Compound  Space group  Functional  Result  measured
Pr4MgCo  F-43m  r2SCAN meta-GGA  electron population outside the atomic regions per formula unit 0.11  -
Mg2Ga8Al  P4/mmm  r2SCAN meta-GGA  Al quadrupolar coupling constant C_Q (absolute value) 0.351 MHz; highest NQR transition frequency for Al 0.105 MHz  -
C10H24Cl4CuN4S2  P-1  r2SCAN+rVV10  E_hull 144 meV atom⁻¹; cohesive energy 4.03 eV/atom; crystal density 1.71 g/cc  -
Ba2CuO3  Immm  r2SCAN meta-GGA  mean-field estimate of the ordering temperature 423 K; Θ_CW -301 K; magnon energy bandwidth 516 meV; highest magnon speed 320 km/s  -
ZrRh2  Pnma  r2SCAN meta-GGA  zirconium electric field gradient (V_zz) 1.04 ×10²¹ V/m²; electric field gradient asymmetry η at the zirconium nucleus 0.17; Zr quadrupolar coupling constant C_Q (absolute value) 4.42 MHz; highest NQR transition frequency for Zr 1.32 MHz  -
Pt15Zn4Sb  P4/mmm  r2SCAN meta-GGA  color coordinate L* 83; redness (a*) -1; b* value 2; C*_ab 2  -
C10H8N6  P2_1/c  r2SCAN+rVV10  V/N 10 Å3/atom  volume 10.30 Å³/atom (288 K, diffraction)
La4PdSn8  Pmm2  r2SCAN meta-GGA  average La Bader charge 1.43 e; average Pd Bader charge -1.01 e; average Sn Bader charge -0.59 e  -
BaLaAlSe4  P2_1/m  r2SCAN+rVV10  energy separation between the two highest valence bands 0.28 eV  -
Li3TeS3Br  R3m  HSE06 hybrid DFT  calculated electronic band gap 3.1 eV  -
Sr4In5Sn6  Cmc2_1  r2SCAN meta-GGA  first-neighbor distance r(Sn–Sn) 2.89 Å; NN In–Sn separation 2.92 Å; NN Sr–Sn separation 3.33 Å  -
YAuS2  P6_3/mmc  r2SCAN+rVV10  E_form -1.5 eV/atom  -
MgCrO4·5H2O  P-1  r2SCAN+rVV10 shifted to the HSE06 gap  n (λ = 589 nm, E at 27° to c) 1.73; n(589 nm) at 50° from the a axis 1.76; n(589 nm) at 28° from the b axis 1.76  -
jalpaite Ag3CuS2  -  HSE06 hybrid DFT  calculated electronic band gap 1.0 eV  optical gap 1.05 eV (jalpaite, I41/amd, optical reflectance)
LuMn2Ge2  I4/mmm  r2SCAN meta-GGA  unscreened Drude ħω_p 2.48 eV; lowest plasmon energy 16.92 eV; percentage of solar radiation absorbed by an opaque slab 50 %; luminous transmittance of a 10 nm thick film 28 %; interband ε_2 averaged over 800–2500 nm 26  -
Sr11P10  Immm  r2SCAN+rVV10  E_hull 29 meV atom⁻¹; cohesive energy 3.96 eV/atom; crystal density 3.82 g/cc  -